Computed values

formula	symmetry	case	method	remark	result	expt.
KHgH3	Pm-3m, cubic	-	DFT-HSE06	-	incompressibility 44 GPa	-
Pt4Pd4Ga	I4/mmm, tetragonal	-	AM05	doubtful: it includes the strain energy of another functional's geometry	E_f -0.24 eV per atom	-
Cr2Se2ClI	Pmm2, orthorhombic	(001) biaxial strain, ε = +2%	PBEsol+DMFT	-	highest long-lived on-site d-electron moment in the paramagnetic (PM) phase 3.293 μB; largest instantaneous d-shell moment m_inst 3.491 μB	-
Pb3ZnS4	P-43m, cubic	-	DFT-HSE06	-	strong-absorption onset (α = 10 μm⁻¹) 2.432 eV; reflectance (589 nm) 23.91 %; n(589 nm) 2.913; extinction coefficient at 589 nm 0.011; n(193 nm) 1.383; extinction coefficient at 193 nm 2.055	-
Cd2GeSe4	I-4, tetragonal	-	LAK	doubtful: it includes the strain energy of another functional's geometry	relative energy vs. the Aem2 polymorph -71.88 meV/atom	-
Sn9Si7	P3m1, trigonal	-	DFT-PBEsol	-	cell volume per atom 27.7 Å³/atom	-
VAu5As	P4/mmm, tetragonal	lattice parameters set to VPd5As values	DFT (LDA)	-	calculated bandgap 0.00 eV	-
Cd3Mg2STe4	Cm, monoclinic	-	PBEsol+D3(BJ)	-	effective mass of electrons 0.12 m0	-
Ba2PdF6	I4/mmm	-	DFT-PBEsol	doubtful: a missing or small moment may come from starting with too little spin, or none	calculated bandgap 0.00 eV	-
Ga7N2As3Sb2	R3m, rhombohedral	P = 1 GPa	BEEF-vdW	-	mean density of states in a window of roughly ±0.4 eV centred on E_F 0.145 states/eV per atom	-
CoNi2Ag3Al6	Pm, monoclinic	-	DFT-r2SCAN	-	E_f -0.27 eV per atom	-
TaSe2	Fmm2, orthorhombic	-	rVV10	-	cell volume per atom 23.1 Å³/atom	TaSe2 (P63/mmc): volume = 21.75 Å³/atom (diffraction)
InGaN2	R-3m, rhombohedral	-	DFT-PBEsol	-	minimum optical phonon frequency ω_min at the Γ point (imaginary modes negative) 126.3 1/cm	-
B2Al10AsP7Sb4	Cm	-	DFT-PBEsol	-	E_f -0.14 eV per atom	-
SiC	P3m1	+2.25% shear strain between [11-20] and [0001]	MACE-MPA-0 (machine-learned potential)	-	E_strain 2.263 meV/atom; shear stress component 3.054 GPa	-
LaIr2Al2	I4/mmm, tetragonal	-	DFT-HSE06	-	incompressibility 122 GPa	-